DFT results

r2SCAN run on TiNb2N3 in #71 finished: density of states within about 0.2 eV of the Fermi level = 0.417 states/eV per atom
HSE06@PBE run on CdZnGa4O8 in #216, +2.4% uniaxial strain along [110], other dimensions held finished: computed band gap = 3.37 eV
PBEsol run on NiAgIn2 in C2/m finished: density = 8.527 g/cm³, mean distance to the nearest neighbour = 2.647 Å, lattice constant a = 10.74 Å, lattice constant b = 8.968 Å, lattice constant c = 5.448 Å, β of the conventional cell = 118.0 °
B3LYP run on ordered Si0.5Sn0.5 in #51 finished: computed smallest direct gap = 0.399 eV
HSE06 run on water in #102, +1.2% uniaxial strain along [001] finished: computed smallest direct gap = 7.640 eV [experiment: unstrained H2O (ice, P63/mmc): optical gap = 7.4 eV (ultraviolet absorption edge)]
PBE run on TaMoSSe3 in #156, -0.5% biaxial strain in the (0001) plane finished: density of states within about 0.2 eV of the Fermi level = 0.440 states/eV per atom
PBE+U run on YNiF6 in P42/mcm finished: largest spin moment on one atom = 2.350 μB
EAM (force field) run on CoNi3 in P63/mmc finished: volume = 11.0 Å³ per atom
PBE run on HfTa2C3 in #139 finished: bulk modulus = 296 GPa
PBE run on In5AlP6 in Pm, -0.5% biaxial strain in the (001) plane finished: lattice constant a = 7.163 Å, lattice constant b = 4.138 Å, lattice constant c = 10.21 Å, density = 4.317 g/cm³, mean distance to the nearest neighbour = 2.503 Å, shortest distance from In to its first shell of neighbours = 2.542 Å
PBE run on AsTaS4 in Cmmm finished: computed band gap = 0.00 eV
SevenNet-0 (machine-learned potential) run on Ge11Sn in Cm finished: shear modulus (Hill average) = 9.97 GPa, Young's modulus (Hill average) = 27.69 GPa, Poisson's ratio (Hill average) = 0.389, Vickers hardness (empirical estimate) = 1.505 GPa, longitudinal speed of sound in a polycrystal = 3.275 km/s, transverse speed of sound in a polycrystal = 1.395 km/s
SevenNet-l3i5 (machine-learned potential) run on germanium dioxide in #12, on the lattice of TiO2 finished: shear modulus (Hill average) = 30.24 GPa, Young's modulus (Hill average) = 74.00 GPa [experiment: unstrained GeO2 (amorphous, vitreous): shear modulus = 18.1 GPa (298 K), Young's modulus = 43.3 GPa (298 K)]
PBE run on ordered Hf0.5Zr0.5O2 in #65, +1% biaxial strain in the (001) plane finished: static permittivity = 36.2 [experiment: Hf0.5Zr0.5O2 (alloy, Pca21): static permittivity = 36 (10 nm film, 1 kHz, zero bias, oxygen-rich (10 s ozone dose), ferroelectric, small-signal capacitance)]
PBE run on NbTaN2 in P-3m1, on the lattice of HfTaN2 finished: mean distance to the nearest neighbour = 2.262 Å, mean distance from the Nb site to its 6 nearest neighbours = 2.300 Å
PBE run on W4SSe7 in P3m1 finished: hole mass (harmonic mean over directions) = 0.966 m_e
r2SCAN+D4 run on KBr in Pm-3m finished: computed smallest direct gap = 5.112 eV [experiment: KBr (rock salt, Fm-3m): band gap = 7.4 eV (mostly low-temperature values)]
PET-MAD-S 1.6 (machine-learned potential) run on Ir2PtPdSi4 in #6, -1.6% biaxial strain in the (001) plane finished: volume = 14.3 Å³ per atom
PBE run on ordered AlAs0.5Sb0.5 in #156 (remark: doubtful: it includes the strain energy of another functional's geometry) finished: energy of formation = -0.29 eV per atom
PBEsol run on CoFe in #221 finished: density = 8.709 g/cm³, mean distance to the nearest neighbour = 2.422 Å, lattice constant a = 2.797 Å, shortest distance from Co to another atom = 2.422 Å [experiment: density = 8.2 g/cm³ (wairauite), a = 2.85 Å (B2, 298 K)]
HSEsol run on TiV3O6 in #146 finished: computed band gap = 0.00 eV
PET-MAD-S 1.6 (machine-learned potential) run on GaAl3B2N6 in #156 finished: volume = 9.1 Å³ per atom
r2SCAN run on InSc2Al3N6 in #38 finished: mean electron mass = 0.47 electron masses
PET-OMat-S (machine-learned potential) run on Hf3Ti3Al6C10 in P-3m1 finished: elastic constant C44 = 154.3 GPa, Poisson's ratio (Hill average) = 0.204, longitudinal speed of sound in a polycrystal = 7.820 km/s, transverse speed of sound in a polycrystal = 4.771 km/s, elastic Debye temperature = 697.1 K
PBEsol run on ThZn2 in P6/mmm (remark: doubtful) finished: mean Fermi velocity = 3.629 10⁵ m/s
PBEsol run on Na2LiS3 in #38, +1% biaxial strain in the (001) plane finished: hole mass (harmonic mean over directions) = 0.872 m_e, energy relative to the unstrained cell = 0.611 meV/atom, mean in-plane stress, positive in tension = 0.651 GPa
PBE run on tantalum tetratelluride in #124 finished: density = 7.525 g/cm³, mean distance to the nearest neighbour = 2.899 Å, lattice constant a = 6.636 Å, lattice constant c = 6.929 Å, mean distance from the Ta site to its 8 nearest neighbours = 2.899 Å [experiment: a = 6.51, c = 6.81 Å (powder X-ray diffraction)]
MEAM (force field) run on L10 iron platinum, -1.6% biaxial strain in the (001) plane finished: energy relative to the unstrained cell = 4.989 meV/atom, mean in-plane stress, positive in tension = -3.948 GPa
PET-OMat-S+D3(BJ) (machine-learned potential) run on SnSSe in P-3m1, -1.6% biaxial strain in the (0001) plane finished: volume = 23.7 Å³ per atom
PBEsol run on ordered Sn0.125Si0.875 in #156, +3.6% uniaxial strain along [0001] finished: density of states within about 0.2 eV of the Fermi level = 0.145 states/eV per atom, energy relative to the unstrained cell = 14.13 meV/atom, uniaxial stress, positive in tension = 5.667 GPa
LDA run on GdYO3 in #156 finished: largest spin moment on one atom = 6.773 μB
SevenNet-0 (machine-learned potential) run on GeSi2O6 in C222, -0.75% biaxial strain in the (001) plane finished: energy relative to the unstrained cell = 0.617 meV/atom, mean in-plane stress, positive in tension = -0.883 GPa